DFT results

| crystal | symmetry | case | theory | remark | result | expt. |
|---|---|---|---|---|---|---|
| WAl | P3m1 | - | r2SCAN meta-GGA | - | atomic volume 15.7 A^3/atom | - |
| Na2Sb2TeSe3 | Pm | -2% biaxial strain in the (001) plane | PBE+D3(BJ) | - | E(ε) − E(0) 5.234 meV per atom; mean in-plane stress (negative in compression) -1.603 GPa | - |
| VYO$_{3}$ | Pm-3m | - | PET-OMat-S (machine-learned potential) | not the ground state; without LO-TO splitting | ω$_{max}$(Γ) 733 cm⁻¹ | - |
| rhombohedral MoS$_{2}$ | - | (0001) plane strained biaxially by +1%, remaining dimensions unchanged | r2SCAN meta-GGA | - | harmonic mean of the directional hole effective masses 0.615 m_e | unstrained MoS2 (2H, P63/mmc): hole mass = 0.8 m_e (in the basal plane, 20 K, ARPES) |
| NiPd | Pm-3m | - | SevenNet-l3i5 (machine-learned potential) | - | ΔH$_{f}$ 0.07 eV/atom | - |
| SnGe$_{2}$Se$_{3}$ | P3m1 | - | PET-MAD-S 1.6 (machine-learned potential) | doubtful: it relaxed to a cell whose proportions differ from the given one's by over 8% | C44 29.55 GPa; Poisson's ratio (Voigt–Reuss–Hill average) 0.233; polycrystalline P-wave velocity 3.086 km/s; aggregate shear-wave velocity V$_{S}$ 1.820 km/s; Debye temperature from elastic constants 204.5 K | - |
| MgPb2Se2Te | Imm2 | - | DFT (PBEsol) | - | electron effective mass m* 0.18 m_e | - |
| Cd3SSeTe | Imm2, #44 | - | DFT-LDA | - | ΔH$_{f}$ -0.48 eV/atom | - |
| ScBP2 | P-3m1 | +1.5% uniaxial strain along [0001], other dimensions held | PBE+D3(BJ) | - | average DOS within approximately ±0.2 eV of the Fermi level 0.481 states/eV per atom; E(ε) − E(0) 2.778 meV per atom; longitudinal stress in uniaxial tension (+) or compression (−) 4.123 GPa | - |
| SiSe$_{2}$ | Ibam | - | PBE+D3 | - | theoretical VBM–CBM gap 1.63 eV | SiSe2 (phase not stated): band gap = 2.4 eV |
| InAuNiZr$_{2}$ | Cmmm | - | PET-OMat-S (machine-learned potential) | - | atomic volume 19.1 A^3/atom | - |
| GaInPAs | P3m1 | (0001) plane strained biaxially by +2.4%, remaining dimensions unchanged | PET-OMAD-S (machine-learned potential) | - | minimum optical phonon frequency ω$_{min}$ at the Γ point (imaginary modes negative) 55.34 cm⁻¹ | - |
| zinc-blende SiGe | F-43m | +1.2% biaxial strain in the (110) plane | DFT (PBE) | - | theoretical smallest direct gap 1.011 eV | - |
| Zn$_{3}$CdTe$_{4}$ | Pm | - | DFT (PBEsol) | - | atomic volume 29.5 A^3/atom | - |
| BAlSb$_{2}$ | P-4m2 | +1.2% uniaxial strain parallel to [110] | MACE-MPA-0 (machine-learned potential) | without LO-TO splitting | ω$_{max}$(Γ) 405 cm⁻¹ | - |
| TiSe$_{2}$O$_{6}$ | P2$_{1}$/c | +0.8% biaxial strain parallel to (001) | DFT (PBEsol) | - | length of lattice vector a 4.804 Å; lattice parameter b 8.425 Å; unit-cell edge length c 6.780 Å; ρ$_{calc}$ 3.927 g/cm^3; mean NN distance 1.740 Å; min. O–1NN distance 1.710 Å | TiSe2O6 (P21/c): a = 4.741, b = 8.255, c = 6.755 Å (crystal structure determination, on the paper's own axes) |
| YLu2ScO6 | R3 | -0.5% biaxial strain in the (11-20) plane | r2SCAN meta-GGA | - | electron effective mass m* 0.55 m_e | - |
| Zr$_{4}$S$_{3}$Se$_{5}$ | P3m1 | - | r2SCAN+rVV10 | doubtful: it includes the strain energy of another functional's geometry | ΔH$_{f}$ -1.48 eV/atom | - |
| LuNi2B2C | I4/mmm | +1% biaxial strain in the (110) plane | PET-OMat-S (machine-learned potential) | - | E(ε) − E(0) 2.569 meV per atom; mean in-plane stress (negative in compression) 3.891 GPa | - |
| Ga$_{2}$Sc$_{3}$YN$_{6}$ | P3m1 | - | DFT (PBEsol) | - | theoretical VBM–CBM gap 0.23 eV | - |
| TaNbAl6 | C2/m | +2.4% uniaxial strain along [001] | DFT (PBEsol) | - | atomic volume 15.9 A^3/atom | - |
| MoWN$_{2}$ | Pmm2 | -1% biaxial strain parallel to (100) | MACE-MPA-0 (machine-learned potential) | - | E(ε) − E(0) 5.238 meV per atom; mean in-plane stress (negative in compression) -8.549 GPa | - |
| MgCd3Se2Te2 | P3m1 | - | AM05 | - | harmonic mean of the directional hole effective masses 0.246 m_e | - |
| InGaAsSb | R3m | - | DFT (PBE) | - | incompressibility 47 GPa | - |
| HfSi | P6$_{3}$/mmc | - | DFT-LDA | doubtful: the k-mesh, or the interpolation on it, may be too coarse | average DOS within approximately ±0.2 eV of the Fermi level 0.351 states/eV per atom; average Fermi velocity 4.346 10⁵ m/s | - |
| LaMnO3 | Pm-3m | - | DFT (PBE) | - | average DOS within approximately ±0.2 eV of the Fermi level 0.214 states/eV per atom; DOS spin polarization near E$_{F}$ -21.25 %; maximum atom-resolved spin moment 3.531 Bohr magnetons | LaMnO3 (Pnma): ordered moment = 3.7 μB (for Mn) |
| cubic Sn$_{3}$Y | - | -1.2% uniaxial strain parallel to [111] | DFT-LDA | doubtful | average DOS within approximately ±0.2 eV of the Fermi level 0.490 states/eV per atom | - |
| Al$_{2}$In$_{2}$S$_{5}$O | C2 | +1% uniaxial strain parallel to [100] | DFT (PBE) | - | harmonic mean of the directional hole effective masses 1.093 m_e | - |
| Sc$_{4}$GeAlC$_{2}$ | P-6m2 | - | rev-vdW-DF2 | - | average DOS within approximately ±0.2 eV of the Fermi level 0.409 states/eV per atom | - |
| Hf$_{2}$GeO$_{6}$ | Immm | - | DFT (PBE) | - | ΔH$_{f}$ -2.56 eV/atom | - |
| tetragonal TiPbO$_{3}$ | P4mm | +1.5% uniaxial strain parallel to [001] | GLLB-SC | - | theoretical VBM–CBM gap 3.14 eV | - |
| ScSi$_{2}$NbO$_{8}$ | I-4m2 | lattice fixed to that of LuSi$_{2}$NbO$_{8}$ | DFT (PBEsol) | - | theoretical smallest direct gap 2.674 eV | - |